Ba₃Pd₂P₄ [C2/m, monoclinic]
functional: optB88-vdW
remark: doubtful
density of states within about 0.2 eV of the Fermi level: 0.251 states/eV per atom

Pt₅ZnP [P4/mmm, tetragonal]
functional: OFR2
volume: 14.9 Å³/atom

Cs2PtF6 [Fm-3m]
functional: PBEsol
remark: doubtful; without LO-TO splitting
highest zone-center phonon: 575 cm-1
observed: Cs2PtF6 (P-3m1): highest zone-centre phonon = 590.7 cm⁻¹ (low-temperature Raman)

Nb₈Fe [I4/mmm, tetragonal]
functional: MACE-MPA-0 (machine-learned potential)
volume: 17.4 Å³/atom